DFT results

CuSO4·5H2O in P-1 | SCAN | ΔE_f: -1.14 eV atom⁻¹ [observed: formation enthalpy -544.45 kcal/mol for CuSO4(H2O)5, or -1.1243 eV/atom (chalcanthite, 298 K)]
corundum-type Mg₄O₉Ta₂ | PBE0 | mean atomic volume: 10.8 A^3/atom [observed: volume 10.82 Å³/atom (diffraction)]
chalcopyrite CuInS2 in I-42d | optB86b-vdW | mean atomic volume: 21.4 A^3/atom [observed: volume 21.22 Å³/atom (diffraction)]
Cs₂Ge₃S₈Zn in P2₁/c, on the r2SCAN+rVV10 structure | CAM-B3LYP (remark: it relaxed far from the starting structure) | computed minimum direct energy gap: 6.09 eV
defect chalcopyrite mercury selenogallate, on the r2SCAN+rVV10 structure | G0W0@r²SCAN, plus r²SCAN's shift by spin-orbit coupling | computed VBM–CBM gap: 2.00 eV [observed: band gap 1.95 eV (300 K, unpolarized, optical absorption)]
cubic perovskite caesium lead chloride | SCAN | isotropic modulus of rigidity: 10.6 GPa | orientation-averaged Young's modulus: 27.9 GPa | isotropic Poisson's ratio: 0.315 | C11: 59.0 GPa | C12: 8.3 GPa | C13: 8.3 GPa [observed: shear modulus 5.67 GPa (cubic perovskite, 323 K, Hill average of single-crystal constants, pulse ultrasonic elastic constants), Poisson's ratio 0.373 (cubic perovskite, 323 K, Hill average of single-crystal constants, pulse ultrasonic elastic constants)]
A15 Nb₃Pb in Pm3̄n | revTPSS | net magnetic moment μ: 0.00 μB/atom
Al₂Gd in Fd3̄m | HSEsol | lattice parameter along the a axis: 7.849 angstrom [observed: a = 7.902 Å (MgCu2 type, X-ray diffraction)]
kagome-staircase nickel orthovanadate | vdW-DF3-opt2 | lattice parameter along the a axis: 5.860 angstrom | lattice parameter b: 11.379 angstrom | lattice parameter c: 8.171 angstrom [observed: a = 5.932, b = 11.385, c = 8.239 Å (powder, 299 K, X-ray diffraction, on the paper's own axes)]
Sm4GaSbS9 in Aea2 | r²SCAN0 (remark: 4f levels left out) | computed minimum direct energy gap: 4.06 eV [observed: band gap 2.23 eV (orthorhombic)]
MoO₇SeZn₂ in P2₁ | PBE | computed minimum direct energy gap: 3.76 eV
Cs₂CrO₄ (dicesium chromate) in Pnma | HSE06+D3 | computed VBM–CBM gap: 4.80 eV
CrC6O6 in Pnma | HSE06 | mean atomic volume: 19.0 A^3/atom [observed: volume 14.88 Å³/atom (11 K, diffraction)]
α-beryllium dibromide | HSE06 | computed VBM–CBM gap: 6.41 eV
Sn₃Y₅ in P6₃/mcm | HSE06+D3 | net magnetic moment μ: 0.00 μB/atom
frankdicksonite (barium difluoride) | PET-MAD (a learned potential that was trained on r²SCAN), at its own relaxed structure and not DFT's | mean atomic volume: 19.8 A^3/atom [observed: volume 19.86 Å³/atom (diffraction)]
Cu₂MgS₄Si in Pmn2₁ | PBE0 | computed VBM–CBM gap: 3.76 eV [observed: band gap 3.2 eV (orthorhombic)]
CsTbCdSe3 in Cmcm, on the r2SCAN+rVV10 structure | G0W0 and the Wannier-Mott model, for the lowest exciton, which may be dark or indirect (remark: with the binding by the Wannier–Mott model; 4f levels left out) | computed optical gap E_opt: 3.60 eV [observed: band gap 2.67 eV (single crystal, (010) face)]
olivine-type cadmium orthogermanate in Pnma | revPBE+D3 | lattice parameter along the a axis: 11.247 angstrom | lattice parameter b: 6.646 angstrom | lattice parameter c: 5.260 angstrom [observed: a = 11.12, b = 6.57, c = 5.19 Å (diffraction, on the paper's own axes)]
h-lutetium manganite in P6₃cm | vdW-DF2 | ΔE_f: -2.99 eV atom⁻¹
KF in Fm-3m | RPBE (remark: without LO-TO splitting) | highest-frequency Γ mode without LO–TO splitting: 138 cm⁻¹ [observed: highest zone-centre phonon 185.8 cm⁻¹]
defect chalcopyrite zinc indium telluride | vdW-DF2 | ΔE_f: -0.40 eV atom⁻¹
hexagonal GaInO₃ in P6₃/mmc | B3LYP | lattice parameter along the a axis: 3.344 angstrom | lattice parameter c: 12.173 angstrom [observed: a = 3.31, c = 12.039 Å (diffraction)]
Ca(OH)₂ (calcium dihydroxide) in P3̄m1 | optB86b-vdW | lattice parameter along the a axis: 3.578 angstrom | lattice parameter c: 4.807 angstrom [observed: a = 3.592, c = 4.906 Å (portlandite)]
AlOCl (aluminum chloride oxide) in Pmmn | r2SCAN | mean atomic volume: 15.4 A^3/atom [observed: volume 16.71 Å³/atom (diffraction)]
rock salt baria | revPBE | high-frequency dielectric constant ε_∞: 4.13 [observed: electronic permittivity 3.83 (rocksalt)]
Ca₂InNbO₆ in P2₁/c | r²SCAN0 (remark: of the electrons alone, at long wavelengths) | index of refraction: 1.98 | linear birefringence: 0.0198
spinel manganese thiochromite | rVV10 | ΔE_f: -0.75 eV atom⁻¹
MnSn₂ (manganese distannide) in I4/mcm | vdW-DF-cx | mean atomic volume: 19.0 A^3/atom [observed: volume 20.13 Å³/atom (diffraction)]
karrooite (magnesium dititanate) | r²SCAN+D4 | isotropic modulus of rigidity: 80.0 GPa | orientation-averaged Young's modulus: 209 GPa | isotropic Poisson's ratio: 0.306 | C11: 336 GPa | C12: 160 GPa | C13: 113 GPa [observed: Young's modulus 250 GPa (298 K)]
FeLa₄Sb₂Se₁₀ in Pbcm | BLYP | local spin moment on Fe: 3.10 μ_B
H₃O₆RbSe₂ in P2₁2₁2₁ | RPBE | ΔE_f: -0.94 eV atom⁻¹